Calculated properties

compound & symmetry & system & method & remark & result & experimental value \\
\hline
HfZrSiGeO$_{8}$ & No. 119 & (001) plane strained biaxially by +3.6%, remaining dimensions unchanged & PET-MAD-S 1.6 (machine-learned potential) & - & energy difference ΔE with respect to the unstrained lattice 38.04 meV atom⁻¹; avg. in-plane stress (+ = tension) 13.48 GPa & - \\
3R-molybdenum(IV) sulfide & No. 160 & biaxial ε$_{∥}$ = -0.75%, (0001) plane & GFN1-xTB (tight binding) & doubtful: it relaxed to a cell whose proportions differ from the given one's by over 8%; without LO-TO splitting & highest Γ-point phonon frequency 408 cm^-1 & unstrained MoS2 (P63/mmc): highest zone-centre phonon 470 cm⁻¹ (300 K, infrared reflectivity) \\